Computed values

* orthorhombic CdHgZnS3 (space group Imm2): LDA formation energy per atom -0.59 eV/atom
* WTiSSe3 (space group P3m1), -3% biaxial strain in the (0001) plane: r2SCAN+rVV10 electronic DOS in a window of about ±0.2 eV centered on the Fermi energy 0.186 states/eV per atom
* monoclinic SnSi2O6 (space group C2/c): PBEsol lattice parameter a 9.731 angstrom, length of lattice vector b 8.942 angstrom, cell length c 5.377 angstrom, theoretical density 4.081 g cm⁻³, mean nearest-neighbor separation 1.668 angstrom, cell angle beta (conventional cell) 109.6 degrees
* orthorhombic Na2AgCuO4 (space group Amm2), +1.5% biaxial strain parallel to (100): PBE lattice parameter a 5.647 angstrom, length of lattice vector b 3.793 angstrom, cell length c 11.31 angstrom, theoretical density 3.858 g cm⁻³, mean nearest-neighbor separation 2.020 angstrom, shortest Na–X distance (X in the first shell) 2.384 angstrom
* monoclinic Hg3S2Se (space group C2), biaxially strained by +2% in the (001) plane, cell otherwise fixed: PBE+D3(BJ) computed direct band gap 1.108 eV
* orthorhombic ordered Hf0.25Ti0.75N (space group Cmmm), [100], [010] shear strain component = +2.25%: GFN1-xTB (tight binding) E_strained − E_unstrained 1.642 meV per atom, σ_shear 2.481 GPa
* triclinic Li4SiO4 (space group P-1): MACE-MPA-0 (machine-learned potential) formation energy per atom -2.49 eV/atom; vs experiment: Li4SiO4 (P21/m): formation enthalpy -552.5 kcal/mol (298 K, crystalline, from the elements)
* TaMoN2 (space group P-3m1): MACE-MPA-0 (machine-learned potential) volume 10.5 Å³ per atom
* LiGaAsCl (space group I212121), at 6 GPa: PBE d_max from As to its first coordination shell 2.555 angstrom, volumetric change -15.75 %
* L12 NiPt3 (space group Pm-3m): AM05 volume 13.9 Å³ per atom
* cubic ordered Sn0.5Ge0.5 (space group F-43m): PW91 total energy per atom referenced to the wurtzite (B4) structure -16.86 meV per atom
* WZ InP: PBEsol (remark: without LO-TO splitting) highest optical phonon frequency at Γ 327 1/cm; vs experiment: InP (zincblende, F-43m): highest zone-centre phonon 308.2 cm⁻¹ (4.2 K, quoted from earlier work)